{"compound": "SiGe", "space_group": "P-6m2", "method": "PBEsol", "V/N [A^3/atom]": 21.3}
{"compound": "monoclinic O4TiZr", "space_group": "P2/c, #13", "system": "under biaxial strain of +1% in the (010) plane", "method": "PBE", "calculated band gap [eV]": 2.79, "measured": "unstrained O4TiZr (alloy, Pbcn): band gap = 3.65 eV (diffuse reflectance at room temperature)"}
{"compound": "α-quartz O2Si", "space_group": "P3_121, #152", "method": "LDA", "remark": "doubtful: it includes the strain energy of another functional's geometry", "ΔEf [eV per atom]": -3.09, "measured": "formation enthalpy = -910.6 kJ/mol (298.15 K, CODATA key value)"}
{"compound": "PbSe", "system": "2D form", "method": "BLYP", "CBM depth below vacuum [eV]": 3.04}
{"compound": "rhombohedral Al2O6SrZr", "space_group": "R32, #155", "system": "at 16 GPa", "method": "rigid-ion Morse (force field)", "V/N [A^3/atom]": 9.7}
{"compound": "monoclinic AlBP2", "space_group": "C2/m, #12", "method": "SCAN", "remark": "doubtful: it includes the strain energy of another functional's geometry", "ΔEf [eV per atom]": -0.06}
{"compound": "tetragonal EuGd4GeSi2", "space_group": "I4/mcm, #140", "method": "PBE+U", "ΔEf [eV per atom]": -0.60}
{"compound": "Sn2GeSiO8", "space_group": "C2", "system": "+1.5% uniaxial strain along [100]", "method": "MACE-MPA-0 (machine-learned potential)", "strain energy per atom [meV/atom]": 0.321, "uniaxial stress (tension positive) [GPa]": 0.385}